Calculated properties

## BAl6P2As5 (space group Imm2, no. 44)
PET-OMAD-S (machine-learned potential) results
volume: 20.7 Å³ per atom

## C14H16N2O6 (space group P-1, no. 2)
PET-MAD-S 1.6+D3(BJ) (machine-learned potential) results
volume: 8.5 Å³ per atom
experimental value: volume 9.51 Å³/atom (298 K, diffraction)

## Ga7As6Sb (space group R3m, no. 160), +3% biaxial strain parallel to (0001)
PET-OMat-S (machine-learned potential) results
volume: 25.9 Å³ per atom

## AgAlGeO4 (space group I-4, no. 82), +2.4% biaxial strain in (001), no Poisson relaxation
DD-PBE0 results
computed band gap: 3.47 eV

## Sr2Au3Ag4 intermetallic (space group Fmmm, no. 69), under uniaxial strain of -1.5% in the [001] direction
MACE-MPA-0 (machine-learned potential) results
volume: 22.3 Å³ per atom

## bismuth tungsten oxide (Bi2WO6) (space group Aea2, no. 41), +2% biaxial strain in (100), no Poisson relaxation
DD-RSH-CAM results
computed smallest direct gap: 4.512 eV

## copper chromium telluride (CuCrTe2) (space group R-3m, no. 166), under an applied pressure of 4 GPa
DFT-HSE06 results
largest spin moment on one atom: 3.269 μB

## K3SbO4 (space group Imm2, no. 44)
DFT-HSE06 results
mean electron effective mass: 0.51 electron masses

## ZrGe5As8 (space group I-4, no. 82)
DFT (LDA) results
density of states within about 0.4 eV of the Fermi level: 0.360 states/eV per atom

## LiPtSn intermetallic (space group F-43m, no. 216)
DFT-HSE06 results
computed band gap: 0.00 eV

## WSe2 (space group P-6m2), at 4 GPa
GFN1-xTB (tight binding) results
mean electron effective mass: 0.55 electron masses

## ZrAuAl intermetallic (space group Imma, no. 74)
EAM (force field) results
remark: without LO-TO splitting
highest zone-center phonon frequency: 345 cm⁻¹

## ordered ScAs0.5Sb0.5 (space group R-3m, no. 166)
DFT-PBEsol results
volume: 22.1 Å³ per atom

## Cd4Pd2GaAl (space group P-6m2), +1.2% biaxial strain in the (0001) plane
DFT-r2SCAN results
remark: doubtful
energy relative to the unstrained cell: 2.633 meV/atom

## YZn2In (space group Cmcm), on the lattice of YZn2Al
DFT-r2SCAN results
computed band gap: 0.00 eV

## BaEu2Cu6Al3 intermetallic (space group C2/m, no. 12), +2.4% biaxial strain parallel to (010)
HSE12s results
density of states within about 0.4 eV of the Fermi level: 0.429 states/eV per atom
spin polarisation near the Fermi level: -5.85 %
largest spin moment on one atom: 7.015 μB

## Ta4V5 intermetallic (space group P-3m1, no. 164)
DFT-PBEsol results
lowest optical phonon at the zone centre (negative if imaginary): 65.48 cm⁻¹

## Rh2Pt4In7Sn intermetallic (space group Pm, no. 6)
DFT-r2SCAN results
shortest distance from Rh to its first shell of neighbours: 2.721 Å
longest distance from Rh to its first shell of neighbours: 2.782 Å

## CuCAsS (space group R3m, no. 160)
RPA@r²SCAN results
formation energy: 0.63 eV per atom

## Co3Ni (space group I4/mmm)
DFT (LDA) results
net magnetic moment: 1.35 μB per atom

## C6H6N2OS2 (space group P21, no. 4)
r²SCAN+D3(BJ) results
volume: 11.2 Å³ per atom
experimental value: volume 11.79 Å³/atom (203 K, diffraction)

## AgW3 (space group Fm-3m)
PET-OMat-S (machine-learned potential) results
remark: doubtful: the cell is unstable against strain in DFT
elastic constant C11: 207.3 GPa
elastic constant C12: 254.9 GPa
elastic constant C44: 111.1 GPa

## CoPd2 intermetallic (space group Immm, no. 71), +1.5% biaxial strain parallel to (001)
SevenNet-0 (machine-learned potential) results
energy relative to the unstrained cell: 4.548 meV/atom
mean in-plane stress, positive in tension: 3.387 GPa

## MnSO4 (space group Cmcm), -3.6% biaxial strain in the (001) plane
DFT-PBEsol results
largest spin moment on one atom: 4.073 μB
energy relative to the unstrained cell: 13.17 meV/atom
mean in-plane stress, positive in tension: -4.942 GPa
experimental value: MnSO4 (Cmcm): ordered moment 4.8 μB (for Mn, at 4.2 K, by neutron diffraction, on a polycrystal)